Compound; Symmetry; System; Theory; Remark; Result; experiment
Pt3Ni3Ge4; Amm2; -; DFT-HSE06; -; D(E) averaged from about 0.4 eV below to about 0.4 eV above E_F 0.300 states/eV per atom; -
Nb4V2Mo3; P-3m1; -; DFT-HSE06; -; D(E) averaged from about 0.2 eV below to about 0.2 eV above E_F 0.861 states/eV per atom; -
SrHfP2; R3m; (11-20) surface, 5.7 Å film; DFT-PBEsol; -; E_vac − E_VBM 3.66 eV; -
AlB2-type zirconium diboride; -; W_Zr center, on 1 of 8 sublattice sites; r2SCAN+SOC; -; D(E) averaged from about 0.4 eV below to about 0.4 eV above E_F 0.167 states/eV per atom; -
ScPt2; Fddd; Zn_Pt center (next to 6 Pt and 6 Sc), on 1 of 16 sublattice sites; r2SCAN-L; doubtful: it includes the strain energy of another functional's geometry; ΔE_sub 0.91 eV; -
Sc2CoGa; P4/mmm; Al_Co center, on 1 of 8 sublattice sites; HSE12; -; "D(E) averaged from about 0.4 eV below to about 0.4 eV above E_F 0.301 states/eV per atom; spin polarization ratio near the Fermi energy 16.62 %; net spin magnetic moment per cell 7.371 μ_B; maximum atom-resolved spin moment 1.856 μ_B"; -
ordered AlP0.6As0.4; C2; -; PET-MAD-S 1.6 (machine-learned potential); without LO-TO splitting; ω_max(Γ) 424 cm⁻¹; -
Ba2SrTi3O9; Cm; Y_Ba center, on 1 of 4 sublattice sites; optB88-vdW; doubtful: it includes the strain energy of another functional's geometry; ΔE_sub -0.13 eV; -
La3FeAl3Si2; P-62m; (10-10) facet, 6.1 Å thick layer; PET-OMat-S (machine-learned potential); -; surface energy per unit area 0.98 J m⁻²; -
TiCuAg3Al; Amm2; -; EAM (force field); -; "highest zone-center phonon frequency of the computed cell 236.3 cm⁻¹; ΔH_mix relative to TiCu4Al (Cmmm) and TiAg4Al (Cmmm) 25.00 meV per atom"; -
RuSn2; I4/mcm; Ir substituting for Ru, 1 in 8; DFT-PBEsol; -; D(E) averaged from about 0.4 eV below to about 0.4 eV above E_F 0.622 states/eV per atom; -
Zn4S2SeTe; P3m1; neutral S vacancy (site 1 of 4), 48-atom cell; rev-vdW-DF2; -; theoretical energy of the lowest unoccupied state relative to the highest occupied state 0.144 eV; -
RuPt2Al4; R-3m; (0001) surface, 13.7 Å film; DFT-HSE06; -; D(E) averaged from about 0.2 eV below to about 0.2 eV above E_F 0.327 states/eV per atom; -
Ta2TiC3; P-3m1; neutral Va_Ta center (site 2 of 2), 48-atom supercell, elemental reference states; r2SCAN+SOC; doubtful: it includes the strain energy of another functional's geometry; formation enthalpy 5.20 eV; -
Hf2PdCu; P4/mmm; -; DFT-HSE06; -; "D(E) averaged from about 0.2 eV below to about 0.2 eV above E_F 0.628 states/eV per atom; average electron speed at the Fermi level 3.933 10⁵ m/s"; -
Zn14FeS6Se9; P1; -; DFT-PBEsol; doubtful; theoretical widest band gap in the vicinity of the Fermi level 0.512 eV; -
Sc8AsP3Se4; R-3m; -; DFT-PBEsol; -; "D(E) averaged from about 0.4 eV below to about 0.4 eV above E_F 0.383 states/eV per atom; highest zone-center phonon frequency of the computed cell 346.9 cm⁻¹; ΔH_mix relative to Sc2AsSe (R-3m) and Sc2PSe (R-3m) 1.780 meV per atom"; -
CrIr2Rh; I-4m2; -; DFT-r2SCAN; -; "cell length a 3.794 angstrom; c 7.597 angstrom; theoretical density 16.38 g/cc; average nearest-neighbour interatomic distance 2.683 angstrom; shortest interatomic distance 2.683 angstrom"; -
Ba2CaFeO6; Fm-3m; (110) facet, 8.7 Å thick layer; DFT-r2SCAN; -; "D(E) averaged from about 0.2 eV below to about 0.2 eV above E_F 0.294 states/eV per atom; spin polarization ratio near the Fermi energy -99.84 %; maximum atom-resolved spin moment 2.523 μ_B"; -
WRh; P4/mmm; (101) surface, 11.2 Å film; DFT (LDA); -; D(E) averaged from about 0.2 eV below to about 0.2 eV above E_F 0.786 states/eV per atom; -
BaPd3Ge; Imma; Au_Pd center (site 2 of 2), on 1 of 18 sublattice sites; MACE-MPA-0 (machine-learned potential); -; ΔE_sub 0.15 eV; -
MnTe2 (manganese ditelluride); P-3m1; -; rVV10; -; volume per atom 26.9 Å^3/atom; MnTe2 (Pa-3): volume 27.89 Å³/atom (diffraction)
ordered Hf1.5Zr0.5Mn; P4/mmm; neutral Mn_Hf center (14-fold site), 24-atom host supercell; DFT-r2SCAN; doubtful; net spin magnetic moment per cell 22.54 μ_B; -
Ti2CoIn; C2/m; (110) facet, 9.0 Å thick layer; DFT-PBEsol; -; work function φ 3.27 eV; -
Pt3CuAl8; C2/m; Pb substituting for Pt (site 2 of 2), 1 in 9; DFT-r2SCAN; doubtful: it includes the strain energy of another functional's geometry; ΔE_sub 3.51 eV; -
LiCrSe2; P-3m1; (10-10) facet, 9.5 Å thick layer; HISS; -; maximum atom-resolved spin moment 3.197 μ_B; -
Ag3AlGa2S6; P31m; -; optB86b-vdW; -; formation energy from the elements -0.60 eV per atom; -
MgGeP2 (magnesium germanium phosphide); I-42d; Bi_Mg center, on 1 of 10 sublattice sites; DFT-r2SCAN; -; "cell length a 5.866 angstrom; c 10.41 angstrom; mean dopant-site bond length (CN = 4) 2.767 angstrom; ΔV_atom/V_atom 1.538 %"; -
Na2CdSiSe4; I-42m; neutral Se_i center, 32-atom host supercell; DFT-HSE06; -; "theoretical widest band gap in the vicinity of the Fermi level 2.519 eV; theoretical energy of the lowest unoccupied state relative to the highest occupied state 2.519 eV"; -
BaMnFeP2; I-4m2; (100) surface, 3.8 Å film; DFT-PBEsol; -; work function φ 4.03 eV; -
CeNi2Si2; I4/mmm; -; r2SCAN+rVV10; -; D(E) averaged from about 0.4 eV below to about 0.4 eV above E_F 1.311 states/eV per atom; -
V4Cr; R-3m; (10-11) facet, 6.9 Å thick layer; r2SCAN+rVV10; -; work function φ 3.76 eV; -